First-principles data

Compound  Symmetry  System  Functional  Remark  Result  lab value
LaNiCuGa  R3m  -3% uniaxial strain along [1-100]  r2SCAN meta-GGA  -  lowest optical-branch frequency at the BZ center (negative for an imaginary mode) 79.31 cm^-1  -
InGa2P2As  I-4m2  +2.4% biaxial strain in the (001) plane  optB88-vdW  -  energy difference ΔE with respect to the unstrained lattice 8.170 meV atom⁻¹; mean in-plane stress σ∥ (positive = tensile) 2.268 GPa  -
Ni2In-type CaF2  -  -  DFT (PBEsol)  -  energy relative to the fluorite phase 194.3 meV atom⁻¹  -
MgHfRuAu  F-43m  -  HSE06 hybrid DFT  -  lowest optical-branch frequency at the BZ center (negative for an imaginary mode) 122.8 cm^-1  -
InAl3N3P  Amm2  -  AM05  -  V/N 14 Å3/atom  -
Nb2WMo4  R3m  -  MS-PBEl  -  density of electronic states g(E) within roughly 0.2 eV on either side of the Fermi level 0.465 states/eV per atom  -
hexagonal Ni3Sn  -  -  DFT (PBEsol)  -  density of electronic states g(E) within roughly 0.4 eV on either side of the Fermi level 0.815 states/eV per atom  -
Y2RuP  Amm2  -  DFT (PBEsol)  -  lowest optical-branch frequency at the BZ center (negative for an imaginary mode) 98.16 cm^-1; λe-ph 0.537; electron MFP at 300 K 3.719 nm  -
monoclinic BaCO3  -  -  r2SCAN meta-GGA  without LO-TO splitting  highest optical phonon frequency at Γ 1442 cm^-1  BaCO3 (Pnma): highest zone-centre phonon = 1520 cm⁻¹ (unpolarised Raman)
AuCuSc2O4  P-6m2  at 4 GPa  PET-OMAD-S (machine-learned potential)  -  lowest optical-branch frequency at the BZ center (negative for an imaginary mode) 32.71 cm^-1  -
Ge3SSeTe  Cm  -  SOGGA11-X  -  calculated electronic band gap 1.9 eV  -
ordered CGe0.5Si3.5  Imm2  -  r2SCAN meta-GGA  -  density 3.025 g/cc; ⟨dNN⟩ 2.137 Å; a 3.531 Å; b-axis lattice constant 3.567 Å; lattice parameter c 25.57 Å; average C-site bond length (4 nearest neighbors) 2.049 Å  -